r²SCAN run on C3 Ta2 V1 (Immm) finished: density of states within about 0.2 eV of the Fermi level = 0.408 states/eV per atom
revPBE run on NbWTe4, sheet, +1% uniaxial strain along a shortest lattice vector (remark: doubtful: the average over energy may be far from the value at the Fermi level itself, and can even change the other way) finished: density of states within about 0.2 eV of the Fermi level = 0.639 states/eV per atom
GGA-PBEsol run on Ni1 P4 Sn3 (I-42m) (remark: doubtful) finished: density of states within about 0.2 eV of the Fermi level = 0.087 states/eV per atom
GGA-PBEsol run on Pt1 Si4 Ti3 (Pm), under uniaxial strain of +1% in the [001] direction finished: density of states within about 0.2 eV of the Fermi level = 0.630 states/eV per atom
TPSS run on manganese sulfide (P63/mmc), external pressure of 7.5 GPa finished: density of states within about 0.2 eV of the Fermi level = 0.390 states/eV per atom, mean Fermi velocity = 2.729 10⁵ m/s, largest spin moment on one atom = 2.476 μB [experimental value: MnS (α, Fm-3m) at ambient pressure: ordered moment 5 μB (for Mn, 4.2 K)]
LDA run on Ag1 Al1 Cu1 Ni1 (F-43m) finished: density of states within about 0.2 eV of the Fermi level = 0.394 states/eV per atom, mean Fermi velocity = 8.493 10⁵ m/s
revPBE run on Al4 Cu1 Rh1 (I422), under uniaxial strain of +2.4% in the [001] direction (remark: doubtful) finished: density of states within about 0.2 eV of the Fermi level = 0.378 states/eV per atom
WC run on Ca1 Cu1 Zn4 (Cmmm), under biaxial strain of +1.5% in the (001) plane finished: density of states within about 0.2 eV of the Fermi level = 0.442 states/eV per atom
LDA run on Re1 Se4 Ti1 (P-6m2) finished: density of states within about 0.2 eV of the Fermi level = 0.751 states/eV per atom, largest spin moment on one atom = 0.000 μB
GGA-PBE run on niobium dioxide (Fm-3m) finished: density of states within about 0.2 eV of the Fermi level = 1.095 states/eV per atom, mean Fermi velocity = 2.003 10⁵ m/s
GGA-PBEsol run on Ca6 Mg1 Tl1 (R-3m), +3% biaxial strain in (0001), no Poisson relaxation finished: density of states within about 0.2 eV of the Fermi level = 0.871 states/eV per atom, energy relative to the unstrained cell = 9.579 meV/atom, mean in-plane stress, positive in tension = 1.547 GPa
revTPSS run on cubic Heusler Mn3Ge (Fm-3m) (remark: doubtful) finished: density of states within about 0.2 eV of the Fermi level = 0.629 states/eV per atom, mean Fermi velocity = 1.955 10⁵ m/s, spin polarisation near the Fermi level = 97.57 %, largest spin moment on one atom = 2.844 μB [experimental value: Mn3Ge (P63/mmc): ordered moment 2.5 μB (for Mn, roughly, at 100 K, by neutron diffraction, on a powder)]
WC run on CuFeSeTe (R3m) finished: density of states within about 0.2 eV of the Fermi level = 0.692 states/eV per atom, mean Fermi velocity = 3.676 10⁵ m/s, spin polarisation near the Fermi level = -24.43 %, largest spin moment on one atom = 2.604 μB
GGA-PBEsol run on ordered W0.5Mo0.5 (R-3m) finished: density of states within about 0.2 eV of the Fermi level = 0.775 states/eV per atom
LDA run on rhodium finished: density of states within about 0.2 eV of the Fermi level = 1.256 states/eV per atom, mean Fermi velocity = 6.268 10⁵ m/s
GGA-PBEsol run on C1 Mo1 Si1 Ta1 (R3m) finished: density of states within about 0.2 eV of the Fermi level = 0.783 states/eV per atom, mean Fermi velocity = 3.874 10⁵ m/s
GGA-PBE run on C2 Si1 Ta1 (P63mc), external pressure of 5 GPa finished: density of states within about 0.2 eV of the Fermi level = 0.337 states/eV per atom
GGA-PBE run on SnSi3C2Ge2 (Cm), +0.5% biaxial strain in the (001) plane finished: density of states within about 0.2 eV of the Fermi level = 0.073 states/eV per atom, energy relative to the unstrained cell = 0.422 meV/atom, mean in-plane stress, positive in tension = 0.860 GPa
GGA-PBE run on Ge1 O2 Zn1 (P4/nmm), cell parameters taken from SnZnO2 finished: density of states within about 0.2 eV of the Fermi level = 0.107 states/eV per atom
r²SCAN run on Co1 Ni1 Pt2 Si2 (R-3m) finished: density of states within about 0.2 eV of the Fermi level = 0.317 states/eV per atom, spin polarisation near the Fermi level = -11.02 %, largest spin moment on one atom = 1.929 μB
GGA-PBE run on C1 Hf2 N2 V1 (Immm), under biaxial strain of +1.2% in the (001) plane (remark: doubtful) finished: density of states within about 0.2 eV of the Fermi level = 0.478 states/eV per atom, energy relative to the unstrained cell = 5.421 meV/atom, mean in-plane stress, positive in tension = 6.555 GPa
r2SCAN+SOC run on Cu2Sb (P4/nmm) finished: density of states within about 0.2 eV of the Fermi level = 0.270 states/eV per atom
GGA-PBEsol run on Ta3V (Cmmm) finished: density of states within about 0.2 eV of the Fermi level = 1.474 states/eV per atom, mean Fermi velocity = 3.745 10⁵ m/s
GGA-PBE run on MoZrS4, sheet finished: density of states within about 0.2 eV of the Fermi level = 0.570 states/eV per atom